Compound  Symmetry  Method  Result  experiment
CdZn3Se4  P-43m  G0W0 with spin-orbit coupling  computed bandgap 2.2 eV  CdZn3Se4 (alloy, F-43m): band gap 2.46 eV (film, 15 K, photoluminescence)
AgSc7Hf16N16  Fmmm  DFT (r2SCAN)  net magnetization 0.0 μB/atom  -
tetragonal Li2CdSiTe4  #121  r2SCAN+rVV10  net magnetization 0.0 μB/atom  -
TiV6Mo3  P21/m  DFT (r2SCAN)  heat of formation -0.1 eV/atom  -